Simulation summary

With PBEsol, we obtain for ScSi2NbO8 [I-4m2, tetragonal] a calculated minimum direct energy gap of 3.168 eV. Calculations on VCoSi [F-43m, cubic] ((001)-plane biaxial strain: +0.8%) with PBEsol yield a calculated minimum direct energy gap of 0.928 eV. Calculations on ordered AlSI0.5Br0.5 [Cm, monoclinic] ([010]–[100] shear strain: +2.4%) with r²SCAN+D3(BJ) yield a calculated minimum direct energy gap of 2.291 eV. Calculations on TlMgInCl6 [P312, trigonal] with HSE06 yield a calculated minimum direct energy gap of 4.730 eV. With HSE06, we obtain for Li2MgI4 [C2/m, monoclinic] a calculated minimum direct energy gap of 4.253 eV. Calculations on BeCu2SnTe4 [I-4] (-2.4% uniaxial strain along [100], other dimensions held) with r2SCAN yield a calculated minimum direct energy gap of 0.456 eV. Calculations on LiSr2LaSe4 [P2/m, monoclinic] with r²SCAN+SOC yield a calculated minimum direct energy gap of 1.781 eV. Calculations on KIrSe2 [R-3m, rhombohedral] with HSE06 yield a calculated minimum direct energy gap of 2.151 eV. Experiment gives Ag2CdSiS4 (Pmn21) a band gap of 2.56 eV (powder, diffuse reflectance). With HSE06, we obtain for wurtz-stannite Ag2CdSiS4 a calculated minimum direct energy gap of 2.247 eV. With HSE06, we obtain for Zn6S3Se2Te [P3m1] (-0.75% biaxial strain in the (0001) plane) a calculated minimum direct energy gap of 1.195 eV, a strain energy of 1.040 meV atom⁻¹ and a half-trace of the in-plane stress tensor (compression negative) of -1.000 GPa. Calculations on Ca2BiTaO6 [R-3, rhombohedral] with M11 yield a calculated minimum direct energy gap of 8.589 eV. In experiments on TiO2 (anatase, I41/amd), the smallest direct gap is 3.98 eV (experiment quoted from earlier work). Calculations on titanium dioxide (TiO2) [R3m, rhombohedral] with rVV10 yield a calculated minimum direct energy gap of 1.198 eV. With PBE0, we obtain for MgWS4 [P2/c, monoclinic] a calculated minimum direct energy gap of 1.184 eV. With GW (G0W0@r²SCAN), we obtain for seleninyl fluoride (SeOF2) [Pca21, orthorhombic] (at 2 gigapascals) a calculated minimum direct energy gap of 6.458 eV. Calculations on ZnPS3 [C2/m, monoclinic] with sX-LDA yield a calculated minimum direct energy gap of 3.218 eV. Calculations on CuGa2AsS2 [I-4m2] (+1% uniaxial strain along [100]) with r2SCAN yield a calculated minimum direct energy gap of 0.336 eV.